Calculated properties

DFT-PBEsol predicts that Nb4Ta2Se15 in No. 8 has a formation energy of -0.48 eV/atom.
DFT-r2SCAN gives NiCo2RuSi8 in No. 160 (-3% [11-20] uniaxial strain) a lattice constant a of 3.799 Å, a lattice constant c of 38.54 Å, a density of 5.326 g/cm³, a mean distance to the nearest neighbour of 2.289 Å, a shortest distance from Si to its first shell of neighbours of 2.233 Å and a longest distance from Si to its first shell of neighbours of 2.828 Å.
r2SCAN+rVV10 gives ordered NiSi0.25Ge0.75 in No. 146 a density of states at the Fermi level of 0.297 states/eV per atom.
DFT-r2SCAN predicts that PbBi2RuO6 in R32 (at 6 GPa) has a volume of 15.7 Å³/atom.
DFT-PBEsol gives Sn2AuSb2 in No. 21 (-1.5% [100] uniaxial strain) a density of states within about 0.2 eV of the Fermi level of 0.488 states/eV per atom, an energy relative to the unstrained cell of 0.910 meV/atom and a uniaxial stress, positive in tension of -0.832 GPa.
MACE-MPA-0 (machine-learned potential) gives SnCO4 in No. 150 a lowest optical phonon at the zone centre (negative if imaginary) of -503.5 cm⁻¹.
rSCAN predicts that Au has a density of states within about 0.2 eV of the Fermi level of 0.262 states/eV per atom and a mean Fermi velocity of 14.47 10⁵ m/s.
DFT-PBEsol gives ordered Ge0.5Si0.5O2 in No. 65 (pressurized to 8 GPa) an electron effective mass of 0.35 m_e.
MACE-MPA-0+D3(BJ) (machine-learned potential) predicts that Mo2K3Cl9 in No. 194 (biaxially strained by +3.6% in the (0001) plane) has an energy relative to the unstrained cell of 7.126 meV/atom and a mean in-plane stress, positive in tension of 1.091 GPa.
DFT (LDA) gives AlGaIn2P4 in No. 25 a volume of 22.2 Å³/atom.
DFT-PBE predicts that PdPt3GeSi3 in No. 6 has a density of 11.23 g/cm³, a mean distance to the nearest neighbour of 2.455 Å, a lattice constant a of 5.680 Å, a lattice constant b of 3.639 Å, a lattice constant c of 6.069 Å and a β of the conventional cell of 90.17 °.
DFT-PBEsol predicts that ZnLiPO4 in No. 82 (+1% [001] uniaxial strain) has a calculated band gap of 4.20 eV.
DFT (LDA) predicts that rock-salt InN (sheared by +0.75% between the [110] and [001] axes) has an energy relative to the unstrained cell of 0.271 meV/atom and a shear stress of 0.966 GPa.
DFT-PBEsol gives TiCrWN3 in P3m1 (at 6 GPa) a lattice constant a of 2.927 Å, a lattice constant c of 7.348 Å, a density of 9.921 g/cm³, a mean distance to the nearest neighbour of 2.057 Å and a mean distance from the W site to its 6 nearest neighbours of 2.148 Å.
AM05 predicts that antifluorite SnMg2 in No. 225 (remark: without LO-TO splitting) has a highest zone-center phonon of 235 cm-1. Measurements on it find a highest zone-centre phonon of 221 cm⁻¹ (antifluorite, ceramic, 300 K, Raman spectroscopy).
DFT-r2SCAN gives ordered Sn0.625Si0.375 in No. 156 a density of states within about 0.2 eV of the Fermi level of 0.137 states/eV per atom.
DFT-r2SCAN predicts that Cu3PS4 in No. 6 (biaxially strained by +0.8% in the (001) plane) has a longest distance from Cu to its first shell of neighbours of 2.362 Å and a strain normal to the (001) plane of -0.671 %.
EAM (force field) gives Ni3PtCo2Fe6 in No. 6 a bulk modulus of 150 GPa.
DFT-PBEsol predicts that Co3Ir3MoTi in No. 115 (biaxially strained by +1% in the (001) plane) has a strain normal to the (001) plane of -0.896 %.
vdW-DF-C09 gives KLuTe2 in No. 140 (using the LuTlTe2 cell parameters) a hole mass (harmonic mean over directions) of 0.849 m_e.
DFT-PBEsol gives HfSiO4 in F-43m (-2.4% uniaxial strain along [111]) a lattice constant a of 8.185 Å, a density of 3.280 g/cm³, a mean distance to the nearest neighbour of 1.671 Å, a shortest distance from O to its first shell of neighbours of 1.622 Å, a longest distance from O to its first shell of neighbours of 1.625 Å and a mean transverse strain of 0.897 %. Experiment gives unstrained HfSiO4 (zircon type (hafnon), I41/amd) a density of 6.95 g/cm³ (synthetic).
optB88-vdW predicts that Ta2O5 in No. 12 (remark: doubtful) has a hole mass (harmonic mean over directions) of 1.363 m_e.
DFT-PBE gives Fe2YC2 in No. 70 a volume of 11.2 Å³/atom.
r2SCAN+rVV10 gives HfCoF6 in No. 225 a formation energy of -3.30 eV/atom.
DFT (LDA) gives a 2D slab of ReSeTe (remark: doubtful) a mean distance to the nearest neighbour of 2.553 Å, a height between the outermost atoms of 3.189 Å, a lattice constant a of 3.508 Å and a mean distance from the Re site to its 6 nearest neighbours of 2.580 Å.
DFT-PBEsol gives Ta2I in No. 12 (remark: without LO-TO splitting) a highest zone-center phonon of 179 cm-1.
MACE-MPA-0 (machine-learned potential) predicts that Ba2LaTaS6 in Fm-3m (at 4 GPa) has a bulk modulus of 80 GPa.
optB88-vdW predicts that CdSnO2 in P4/nmm (at 2 GPa) has an electron effective mass of 0.63 m_e.
PET-OMAD-S (machine-learned potential) gives InGaPAs in Pmm2 a volume of 24.0 Å³/atom.
SevenNet-0 (machine-learned potential) gives PbCa2Br6 in No. 164 a shear modulus (Hill average) of 8.76 GPa, a Young's modulus (Hill average) of 24.08 GPa, an elastic constant C11 of 43.46 GPa, an elastic constant C12 of 23.19 GPa, an elastic constant C13 of 29.46 GPa and an elastic constant C33 of 37.65 GPa.
WC gives Pd3Pt2Ge2Si3 in No. 156 a density of states within about 0.2 eV of the Fermi level of 0.401 states/eV per atom.
GFN1-xTB (tight binding) gives W3NbS8 in No. 25 a volume of 16.9 Å³/atom.